Calculated properties

We ran MACE-MPA-0 (machine-learned potential) on O5TiW in Pm, no. 6 and found that its volume is 12.5 Å³ per atom.
When LuMg8Rb2Sb8Y in C2/m, no. 12 is calculated with PBEsol (remark: doubtful: the gap is so narrow that the bands may be inverted), the mean electron effective mass is 0.27 electron masses.
We ran PET-OMAD-S+D3(BJ) (machine-learned potential) on AsGa3PSb in P3m1, no. 156 (remark: without LO-TO splitting) and found that its highest zone-center phonon frequency is 359 cm⁻¹.
When MgO4Pb3 in P4mm, no. 99 is calculated with rev-vdW-DF2, the mean electron effective mass is 0.46 electron masses.
When B8FeMn in P2/m, no. 10 is calculated with PBEsol, the density is 4.625 g/cm³, the mean distance to the nearest neighbour is 1.762 Å, the lattice constant a is 4.518 Å, the lattice constant b is 2.964 Å, the lattice constant c is 5.289 Å and the β of the conventional cell is 90.05 °.
When rutile-type O2Zr is calculated with PBEsol, the density is 5.356 g/cm³, the mean distance to the nearest neighbour is 2.098 Å, the lattice constant a is 4.854 Å, the lattice constant c is 3.243 Å and the shortest distance from Zr to another atom is 2.098 Å. In experiments on O2Zr (phase not stated), the density is 5.76 g/cm³.
When Al3Ga2P4As in R3m is calculated with GFN1-xTB (tight binding), the elastic constant C44 is 32.00 GPa, the Poisson's ratio (Hill average) is 0.269, the Vickers hardness (empirical estimate) is 5.545 GPa, the longitudinal speed of sound in a polycrystal is 6.046 km/s, the transverse speed of sound in a polycrystal is 3.401 km/s and the elastic Debye temperature is 402.5 K.
We ran AM05 on Ag3Fe in Fm-3m, no. 225 and found that its formation energy is 0.35 eV per atom.
When AsCa2O6V in I4/m, no. 87 is calculated with PBE (remark: doubtful: the run may have ended in a false, metastable or unconverged electronic or spin state), the density is 4.511 g/cm³, the mean distance to the nearest neighbour is 2.005 Å, the lattice constant a is 5.353 Å, the lattice constant c is 7.759 Å and the mean distance from the As site to its 6 nearest neighbours is 1.892 Å.
We ran PBE+D3(BJ) on AsBi3Ga2In2 in R3m, no. 160 and found that its formation energy is 0.04 eV per atom.
When ordered Cd0.25Zn0.75S in P3m1, no. 156 ((0001)-plane biaxial strain: +2%) is calculated with PBEsol, the mean electron effective mass is 0.15 electron masses.
We ran HSE06 on C40 CrSi2 in P6222, no. 180 (under uniaxial strain of +1% in the [0001] direction) and found that its computed smallest direct gap is 1.650 eV. Measurements on unstrained CrSi2 (P6222) find a smallest direct gap of 0.67 eV (optical absorption).
When CoAl in Pm-3m (on the lattice of RuAl) is calculated with LDA, the elastic constant C44 is 88.85 GPa, the largest spin moment on one atom is 0.000 μB, the Poisson's ratio (Hill average) is 0.196, the longitudinal speed of sound in a polycrystal is 5.818 km/s, the transverse speed of sound in a polycrystal is 3.577 km/s and the elastic Debye temperature is 500.5 K. Experiment gives unstrained CoAl (Pm-3m) a Debye temperature of 630 K (calorimetric, adiabatic low-temperature calorimetry).
We ran r2SCAN on F6K2Pd in Fm-3m, no. 225 (remark: doubtful) and found that its hole mass (harmonic mean over directions) is 4.945 m_e.
When AsIn4PSb2 in Pm, no. 6 is calculated with PBEsol, the computed band gap is 0.00 eV.
We ran HSE06@PBE on Ca2Hf3O9Pb in P4/mmm, no. 123 and found that its computed smallest direct gap is 4.333 eV.
We ran PBEsol on SiO2 in Ima2 (+2.25% biaxial strain in the (100) plane) and found that its lattice constant a is 9.654 Å, its lattice constant b is 8.763 Å, its lattice constant c is 5.238 Å, its density is 1.801 g/cm³, its mean distance to the nearest neighbour is 1.614 Å and its shortest distance from O to its first shell of neighbours is 1.607 Å. Experimentally, unstrained SiO2 (amorphous, fused quartz) has a density of 2200 kg/m³ (298 K).
We ran PBEsol on AgCuO in Cmcm and found that its lattice constant a is 4.629 Å, its lattice constant b is 5.866 Å, its lattice constant c is 5.852 Å, its density is 7.833 g/cm³, its mean distance to the nearest neighbour is 2.008 Å and its shortest distance from O to its first shell of neighbours is 1.824 Å.
We ran PBEsol on ordered Ga0.4Al0.6Sb in C2, no. 5 and found that its computed band gap is 0.85 eV.
When ordered W0.5Mo0.5N in Pmm2, no. 25 ((010)-plane biaxial strain: -0.5%) is calculated with PBE, the volume is 10.2 Å³ per atom.
When Al3CuPt in P3m1, no. 156 ((0001)-plane biaxial strain: -1%) is calculated with PBE, the volume is 15.6 Å³ per atom.
When TiSn2PtS8 in P2/m (-2.25% uniaxial strain along [100]) is calculated with PBE+D3(BJ), the longest distance from Pt to its first shell of neighbours is 2.399 Å and the mean transverse strain is 0.807 %.
When α-GeTe in R3m, no. 160 is calculated with PBEsol, the elastic constant C33 is 58.58 GPa and the elastic constant C44 is 43.08 GPa.
When Ba2ZrTiO6 in P4/mmm (-0.5% uniaxial strain along [001]) is calculated with PBEsol, the computed smallest direct gap is 2.042 eV.